DFT results

Compound; Symmetry; Case; Method; Computed largest spacing between adjacent energy levels near the Fermi level [eV]; Computed HOMO-LUMO energy gap ΔE_HL [eV]; measured
Cd2GeAs4; Pnma; Sb_Cd center, 1/8 substitution; HSE06; 0.212; 0.000; -
zinc-blende magnesium selenide; -; -; HSE06; 3.669; 3.669; band gap 4.0 eV (zincblende)
wolframite-type GaTaO4; P2/c; -; HISS; 6.030; 6.030; band gap 4.61 eV (powder, diffuse reflectance)
germanium diselenide; I-42d; W_Ge center, 1/10 substitution; HSE06; 1.273; 1.273; undoped GeSe2 (amorphous): optical gap 2.1 eV (298 K)